DFT results

Formula  Symmetry  System  Method  Result  observed
silica  I4$_1$/amd, no. 141  initial space group I41/amd  optB86b-vdW  computed E$_{gap}$ 5.44 eV  SiO2 (amorphous): band gap 8.9 eV (approximate)
Mn4C3O  R-3m  -  HSE06 hybrid DFT  magnetic moment 1.67 Bohr magnetons per atom  -
NbSnPtSe$_6$  R3, no. 146  under 1 GPa  PBEsol+DMFT  max. long-lived d moment (PM state) 0.274 μB; max. instantaneous d moment 1.708 μB; quasiparticle mass renormalization 1.137  -
indium sulfide  R$\bar{3}$c, no. 167  +0.75% uniaxial deformation along [0001]  HSE06 hybrid DFT  mean atomic volume 22.2 Å³/atom  unstrained In2S3 (R-3c): volume 21.83 Å³/atom (diffraction)